Computed values

| Formula | Space group | Case | Theory | Bulk modulus [GPa] | experiment |
|---|---|---|---|---|---|
| Ti-W compound TiW₈ | I4/mmm | - | MACE-MPA-0 (machine-learned potential) | 333 | - |
| Cu-Ag compound CuAg | P2₁/m | - | HSE | 102 | - |
| Sc-Cu-Ag compound Sc₃Cu₂Ag₃ | P-62m | - | SevenNet-l3i5 (machine-learned potential) | 80 | - |
| magnesium cadmium zinc oxide (MgCd₂Zn₂O₅) | I-4m2 | - | MACE-MPA-0 (machine-learned potential) | 106 | - |
| InMoIr2 | P4/mmm | - | GGA-PBEsol | 248 | - |
| Nb3SnTe6 | P6322 | - | MACE-MPA-0 (machine-learned potential) | 34 | - |
| Cu₃S₂Se | R3m | - | r²SCAN | 86 | - |
| platinum germanide (Pt₅Ge) | C2/m | - | PET-MAD-S 1.6 (machine-learned potential) | 212 | - |
| tantalum rhodium boride (TaRh₂B₄) | Immm | on the lattice of TaCo2B4 | SevenNet-0 (machine-learned potential) | 470 | - |
| 3R-GaAgO₂ | - | - | GGA-PBEsol | 156 | bulk modulus = 169 GPa (3-layer polytype, powder, synchrotron XRD to 9.7 GPa) |
| Cu₂HgSiS₂Te₂ | Fmm2 | - | PET-OMAD-S (machine-learned potential) | 60 | - |
| Sr3Sc2O5Te | P4/mmm | - | HSE | 88 | - |